DFT results

tetragonal RbKCs₂Se₂ in P4̄m2, no. 115 (cell parameters taken from Cs₂KRbTe₂) was studied in r2SCAN, where its average nearest-neighbor distance equals 3.764 Å and its mean Se-site bond distance (CN = 8) equals 3.770 Å.

rock-salt TaC in Fm-3m was studied in r2SCAN, where its cell volume per atom equals 11 Å^3/atom. When TaC (Fm-3m) is measured, the volume is 11.04 Å³/atom (diffraction).

Within r2SCAN+rVV10, tetragonal Al₄Pd₅Mg in P4/mmm, no. 123 is found to have a D(E) averaged from about 0.2 eV below to about 0.2 eV above EF of 0.319 states/eV per atom.

tetragonal TiZr₂HfO₈ in P4̄2m, no. 111 ((100)-plane biaxial strain: +1%, cell clamped out of plane) was studied in G0W0+BSE, where its binding energy Eb of the lowest-energy direct exciton equals 0.622 eV, its excitation energy of the lowest-lying bright excitonic state equals 4.750 eV and its BSE refractive index at 589 nm equals 2.314.

Within r2SCAN, In2AsN in P4/mmm (at 2 GPa) (remark: without LO-TO splitting) is found to have a maximum zone-center phonon frequency (no LO-TO splitting) of 270 1/cm.

Within r2SCAN, monoclinic YAcK₂Se₄ in P2/m, no. 10 is found to have a calculated Eg of 2.5 eV.

tetragonal SnZn₂GeP₄ in I4̄, no. 82 ([100]–[001] shear strain: +2.4%) was studied in PBEsol, where its elastic strain energy equals 2.215 meV atom⁻¹ and its shear component of the stress tensor equals 1.410 GPa.

Within mBEEF, tetragonal InIrCa₂N in P4/mmm, no. 123 is found to have a cell volume per atom of 20 Å^3/atom.

cubic aluminium tantalate in F4̄3m, no. 216 was studied in OFR2, where its cell volume per atom equals 24 Å^3/atom. In experiments on AlTaO4 (C2/m), the volume is 11.73 Å³/atom (diffraction).

K7TaO6 in R3 was studied in PBEsol (remark: doubtful: the cell is unstable against strain in DFT), where its elastic stiffness constant C11 equals -129.7 GPa, its elastic stiffness constant C12 equals 222.7 GPa, its elastic stiffness constant C13 equals 30.69 GPa, its elastic stiffness constant C33 equals 60.88 GPa and its elastic stiffness constant C44 equals -3.17 GPa.

cubic PbPtYLi in F4̄3m, no. 216 was studied in vdW-DF-cx, where its cell volume per atom equals 20 Å^3/atom.

Within PBEsol, tetragonal Cs₂Sr₂PBi in P4mm, no. 99 (remark: without LO-TO splitting) is found to have a maximum zone-center phonon frequency (no LO-TO splitting) of 179 1/cm.

Within PBEsol, monoclinic SnNa₂MgSSe₃ in Cm, no. 8 (cell parameters taken from MgAg₂SnSSe₃) is found to have a minimum optical phonon frequency ω_min at the Γ point (imaginary modes negative) of 26.50 1/cm.

Within SevenNet-0 (machine-learned potential), rhombohedral Sn₄Cu₂In in R3̄m, no. 166 (remark: without LO-TO splitting) is found to have a maximum zone-center phonon frequency (no LO-TO splitting) of 134 1/cm.

tetragonal CuRuHfSi₂ in I4̄m2, no. 119 (+0.75% biaxial strain parallel to (001)) was studied in r2SCAN, where its cell volume per atom equals 15 Å^3/atom.

rhombohedral Al₄InN₃As₂ in R3m, no. 160 was studied in PBEsol, where its D(E) averaged from about 0.2 eV below to about 0.2 eV above EF equals 0.158 states/eV per atom.

dhcp palladium (uniaxial strain ∥ [112̄0]: -0.8%) was studied in r2SCAN, where its avg. transverse strain εT equals 0.334 %.

monoclinic Sc₃NaK₂Se₆ in Cm, no. 8 was studied in PBEsol, where its G_VRH equals 25.02 GPa, its VRH-averaged elastic modulus E equals 63.06 GPa, its max. Γ phonon freq. (computed cell) equals 283.4 1/cm, its ΔH_mix relative to KScSe₂ (R3m) and NaScSe₂ (R3m) equals 9.153 meV atom⁻¹, its polycrystalline Poisson's ratio ν (Hill average) equals 0.260 and its polycrystalline longitudinal elastic wave velocity vl equals 4.400 km s⁻¹.

Within r2SCAN, SrMnRuP2 in I-4m2 (remark: not the ground state; doubtful: it relaxed to a cell whose proportions differ from the given one's by over 8%; without LO-TO splitting) is found to have a maximum zone-center phonon frequency (no LO-TO splitting) of 348 1/cm.

cubic PbRhTiLi in F4̄3m, no. 216 was studied in DD-r2SCANH, where its calculated lowest direct bandgap equals 1.755 eV.

ZrTiSi in P4/nmm was studied in PET-MAD-S 1.6 (machine-learned potential) (remark: without LO-TO splitting), where its maximum zone-center phonon frequency (no LO-TO splitting) equals 330 1/cm.

hexagonal titanium(II) sulfide in P6̄m2, no. 187 ([11̄00]–[0001] shear strain: +1.5%) was studied in r2SCAN (remark: without LO-TO splitting), where its maximum zone-center phonon frequency (no LO-TO splitting) equals 380 1/cm.

Within r2SCAN, tetragonal GaPd₅Y in P4/mmm, no. 123 (cell parameters taken from YPd₅Si) is found to have a bulk resistivity at room temperature of 10 μΩ·cm.

orthorhombic Ni₅Mo in Cmmm, no. 65 was studied in PBEsol, where its mass per unit volume equals 9.706 g/cm^3, its average nearest-neighbor distance equals 2.477 Å, its a-axis length equals 3.554 Å, its b-axis lattice constant equals 10.52 Å, its lattice parameter c equals 3.562 Å and its mean Ni-site bond distance (CN = 12) equals 2.505 Å.

trigonal InMg₂Pd₃ in P3̄m1, no. 164 was studied in HSEsol, where its calculated Eg equals 0.0 eV.

trigonal IrKS₂ in P3̄m1, no. 164 was studied in PBEsol, where its formation energy from the elements equals -0.8 eV per atom.

Within HISS, tetragonal VZnAgO₄ in I4̄, no. 82 is found to have an elastic stiffness constant C33 of 84.22 GPa, an elastic stiffness constant C44 of 21.53 GPa, a polycrystalline Poisson's ratio ν (Hill average) of 0.366, a polycrystalline longitudinal elastic wave velocity vl of 4.425 km s⁻¹, an isotropic aggregate VS of 2.036 km s⁻¹ and a θD from the mean sound velocity of 274.2 K.

Zr6NiGa2 in P-62m (at 2 GPa) was studied in PET-MAD-S 1.6 (machine-learned potential), where its minimum optical phonon frequency ω_min at the Γ point (imaginary modes negative) equals 101.1 1/cm.

Sc2Si2O7 in P21/c was studied in PBEsol, where its calculated lowest direct bandgap equals 4.903 eV.

Within PBEsol, monoclinic GaCsS₂ in C2, no. 5 is found to have a minimum optical phonon frequency ω_min at the Γ point (imaginary modes negative) of 30.07 1/cm, a relative permittivity εr (electronic contribution, averaged over directions) of 3.541 and a directionally averaged long-wavelength refractive index of 1.882.

A15 IrTi₃ in Pm3̄n, no. 223 (+3.6% biaxial strain parallel to (001)) was studied in r2SCAN+D3(BJ)-ATM, where its cell volume per atom equals 16 Å^3/atom. Experiment gives unstrained IrTi3 (Pm-3n) a volume of 15.64 Å³/atom (diffraction).

monoclinic LuLi₃As₂ in C2/m, no. 12 was studied in r2SCAN, where its calculated Eg equals 0.5 eV.